First-principles data

Sn3PdRu5Mg3 (space group Imm2) was studied in r²SCAN, where its theoretical density equals 9.21 g/cm³, its signed distance to the hull of all other phases (positive above) equals 8 meV atom⁻¹, its cohesive energy per atom equals 4.45 eV/atom and its DOS(E_F) equals 0.58 per eV per atom. Within HSE, KRbO (space group F-43m) is found to have a computed electronic band gap of 2.9 eV. SnMgK2Se4 (space group I-42m) was studied in GGA-PBE, where its formation energy from the elements equals -1.0 eV/atom. Within r2SCAN+rVV10, stannite Cu2HgGeTe4 (space group I-42m) is found to have a formation energy from the elements of -0.1 eV/atom. MoLiCs2Cl6 (space group P-3m1) was studied in r2SCAN+U+rVV10, where its computed electronic band gap equals 3.9 eV. Within r²SCAN, BaPt2Pb (space group P63/mmc) is found to have a modulus of elasticity in shear of 19 GPa and a modulus of elasticity in tension of 52 GPa. Within r²SCAN, Mn3MoO6 (space group R3) is found to have a theoretical density of 5.34 g/cm³ and a cohesive energy per atom of 5.28 eV/atom. ReZnBa2O6 (space group Fm-3m) was studied in r²SCAN, where its average volume per atom equals 13 Å³/atom. Mn3Li5O8 (space group F222) was studied in r2SCAN+U, where its formation energy from the elements equals -2.2 eV/atom. NiCsO2 (space group C2/c) was studied in r2SCAN+U, where its average volume per atom equals 22 Å³/atom. Within r²SCAN, TaAgBa2O6 (space group Fm-3m) is found to have an average volume per atom of 14 Å³/atom. Co2LiO4 (space group Imma) was studied in r2SCAN+U, where its formation energy from the elements equals -1.2 eV/atom. Fe2TeO6 (space group P4_2/mnm) was studied in GGA-PBE, where its magnetic moment per atom equals 0.0 μB/atom. Mn3RhO6 (space group P1) was studied in r2SCAN+U, where its formation energy from the elements equals -1.7 eV/atom. NaC6 (space group P6_3/mmc) (compare: mixture) was studied in PBEsol against the same mixture, where its PBEsol decomposition energy ΔE_decomp (compound minus competing-phase mixture) equals 14 meV atom⁻¹. Measurements on Ti2N (P42/mnm) find a formation enthalpy of -397.4 kJ/mol (handbook value quoted as experimental). epsilon-Ti2N (space group P4_2/mnm) was studied in the RPA on formation and cohesion (on PBE's orbitals), where its RPA formation energy equals -1.31 eV/atom and its cohesive energy E_coh from ACFDT-RPA equals 5.86 eV/atom. Within r²SCAN, BiEu2As (space group R-3m) is found to have a maximum local magnetic moment of 6.66 μB, a magnetization of 0.00 T, an absolute spin polarisation at the Fermi level of 0.0 % and a magnetic energy difference ΔE = E_other − E_FM (lowest-energy other order) of -21 meV per magnetic atom. Within r²SCAN, PbNi2Sc2 (space group Cmmm) is found to have a theoretical density of 7.68 g/cm³, a cohesive energy per atom of 4.53 eV/atom and a DOS(E_F) of 0.62 per eV per atom. Within r2SCAN+U, with Eu²⁺ and U = 5 eV, NaEuGaS3 (space group C2/m) is found to have a r2SCAN+U energy of the lowest unoccupied 4f state of 10.7 eV and an uppermost filled 4f level position calculated with r2SCAN + Hubbard U of 0.4 eV. Within r²SCAN, NbMn3Ba4O12 (space group R-3m) is found to have a maximum local magnetic moment of 2.96 μB and a magnetization of 0.44 T. NiZnGe2O6 (space group C2/c) was studied in r2SCAN+U, where its magnetic moment per atom equals 0.0 μB/atom. Within GGA-PBEsol, IrCuSr2O6 (space group I4/m) is found to have a theoretical density of 7.24 g/cm³ and a DOS(E_F) of 0.41 per eV per atom. Within r²SCAN, Cd2Cu2Zr5Mg3 (space group F-43m) (treated as non-magnetic) is found to have a theoretical density of 5.86 g/cm³, a cohesive energy per atom of 3.69 eV/atom and a DOS(E_F) of 0.496 per eV per atom. Experimentally, VPbO3 (P4mm) has a volume of 13.45 Å³/atom (90 K, diffraction). Within r2SCAN+rVV10, VPbO3 (space group I4_1md) is found to have an average volume per atom of 13 Å³/atom.